Simulation summary

Formula  Space group  System  Functional  Remark  Result  experiment
hexagonal La2O3  P-3m1  (11-22) surface  DFT (r2SCAN)  -  surface energy 1.0 J/m2  -
crystal of GaAs with zinc doping of 10^19.3 per cm³, thermally annealed at 400 °C following 600 °C growth at anion share 0.8 under hydrogen at 10^−1 bar  -  -  Ours   (r²SCAN)  -  log10 of the holes per cm³ 19.30; log10 of the compensating charge per cm³ 14.08; supersaturation -0.408 eV  -
Ti2NbMo2Cu3  P4/mmm  -  DFT (r2SCAN)  -  net moment 0.0 μB/atom  -
Lu5Ir2  C2/c  -  DFT (r2SCAN)  -  volume 24 Å³/atom  volume = 23.72 Å³/atom (diffraction)
NbVO4F2  P21  -  DFT (r2SCAN)  -  theoretical least direct gap 2.00 eV  -
YNiB4  Cmmm  -  DFT (r2SCAN)  -  volume 10 Å³/atom  -
BeInGaTe4  I-4  -  the study of doping limits (r²SCAN+rVV10, against HSE06's band edges)  -  n-type doping limit below the conduction-band bottom 0.49 eV; p-type doping limit above the valence-band top 0.42 eV  -
HfO2: polar orthorhombic HfO2 with 1 C and 1 La added, and 1 Hf and 2 O removed, in charge state +1, structure 6b44ff  -  -  Ours   (PBEsol)  -  energy from the start -0.75 eV  -
La2Ni2I  P63/mmc  -  a learned potential, on slabs that it relaxed and DFT didn't  -  mean surface energy of the equilibrium shape, from slabs that a learned potential relaxed and DFT didn't 0.83 J/m²; share of the equilibrium shape on its main form of face, from slabs that a learned potential relaxed and DFT didn't 40 %; flatness of the equilibrium shape, from slabs that a learned potential relaxed and DFT didn't 1.79; elongation of the equilibrium shape, from slabs that a learned potential relaxed and DFT didn't 1; sphericity of the equilibrium shape, from slabs that a learned potential relaxed and DFT didn't 0.89  -
CuScS2  P3m1  -  r²SCAN+rVV10  -  volume 18 Å³/atom  volume = 18.40 Å³/atom (diffraction)
Li2PtO3  C2/m  -  GW (G0W0 from r²SCAN)  -  theoretical band gap 4.0 eV  band gap = 2.3 eV (UV-visible reflectance)
K2Zn2Be2Si3O11  Imma  -  DFT (r2SCAN)  -  volume 12 Å³/atom  volume = 12.18 Å³/atom (diffraction)
Ta9P  P4/nmm  -  r²SCAN+rVV10  -  net moment 0.0 μB/atom  -
MgPt2  Pnma  -  DFT (r2SCAN)  -  density 14.93 g/cm³; energy above competing phases 18 meV/atom; cohesive energy 5.06 eV/atom; states at Fermi level 0.43 per eV per atom  -
FeSi  Pm-3m  (110) surface, no spin  DFT (r2SCAN)  -  work function 5.0 eV  -
Zn-doped (10^19 cm⁻³) GaSb alloyed with 20% GaAs and grown at 450 °C with an anion share of 0.3  -  -  VASP (PBEsol with hybrid band edges)  in holes, at the solubility limit  log10 of the doping limit per cm³ 19.71  -